| formula | space group | method | atomic volume [A^3/atom] | experimental value |
|---|---|---|---|---|
| KLaTe<sub>2</sub> | R3m | DFT (PBEsol) | 38.1 | KLaTe2 (R-3m): volume = 38.36 Å³/atom (diffraction) |
| Mg2LiAg | Fm-3m | BEEF-vdW | 18.9 | - |